DFT results

Within PBE, the RuIr(11-20) surface in P-6m2, #187 (film 8.1 angstroms in thickness) is found to have a D(E) averaged from about 0.2 eV below to about 0.2 eV above E_F of 1.511 states/eV per atom.

the NbMnN(110) surface in I4_1md, #109 (film 6.0 angstroms in thickness) was studied in PBE, where its D(E) averaged from about 0.2 eV below to about 0.2 eV above E_F equals 0.695 states/eV per atom and its DOS spin polarization near E_F equals -22.80 %.

Si3GeCSn in Cm was studied in r2SCAN (remark: doubtful: the cell and its end members may not have kept one structure), where its excess enthalpy over a mechanical mixture of Cm Si3Ge2Sn and Cm Si3C2Sn equals 56.99 meV per atom.

Within r2SCAN, the SrBi2O6(11-20) surface in P-31m, #162 (film 8.4 angstroms in thickness) is found to have a ⟨d_NN⟩ of 2.104 Å, a film thickness (nucleus to nucleus) of 7.556 Å and a shortest interatomic contact of 1.957 Å.

An Y_i (q = 0) center in YScSiO5 in C2, #5 (supercell size: 32 atoms) was studied in r2SCAN, where its largest displacement of a host atom equals 1.060 Å.

A S_Se center (6-fold site) in a sheet of LiSbSe2 (1 out of 16) was studied in PBEsol (remark: doubtful), where its substitution energy E_sub equals -0.17 eV.

Within r2SCAN, a two-dimensional structure of tungsten ditelluride is found to have an electron affinity of 3.74 eV.

Within PBE, HfSnS4 in Imma, #74 is found to have a mean atomic volume of 24.1 Å³ per atom.

SnSSe in P3m1 was studied in PBE+D3(BJ), where its calculated largest gap near E_F equals 0.433 eV and its calculated occupied-unoccupied gap equals 0.433 eV. As measured, SnSSe (alloy, P-3m1) has a band gap of 1.59 eV (nanostructure, diffuse reflectance).

Within r2SCAN, orthorhombic CrVO4 in Cmcm is found to have a net magnetic moment μ of 0.50 μ_B/atom.

An Al_Ge center (site 1 of 8) in Ge4Si in Cm, #8 (1 out of 24) was studied in MACE-MPA-0 (machine-learned potential), where its substitution energy E_sub equals 0.26 eV.

A V_Ga (q = 0) center in strontium lanthanum gallate in I4mm, #107 (supercell size: 35 atoms) was studied in PBEsol, where its total magnetic moment per cell equals 3 Bohr magnetons and its largest atomic spin magnetic moment equals 0.292 Bohr magnetons.

A Li_Zn center in BaZnSbF in P4/nmm, #129 (1 out of 8) was studied in r2SCAN, where its substitution energy E_sub equals -0.85 eV.

Nb6BiSb in Pm-3, #200 was studied in r2SCAN, where its incompressibility equals 174 GPa.

Within PET-MAD-S 1.6 (machine-learned potential), Al2PSb in P3m1 is found to have an arithmetic mean of the Voigt and Reuss shear moduli of 33.53 GPa, a Hill Young's modulus E_H of 85.41 GPa, a C11 of 107.4 GPa, a C12 of 42.80 GPa, a C13 of 32.12 GPa and a C33 of 138.4 GPa.

Within r2SCAN, the (11-20) surface of GaAlPSb in P3m1 (6.1 Å film) is found to have an electron affinity of 4.63 eV.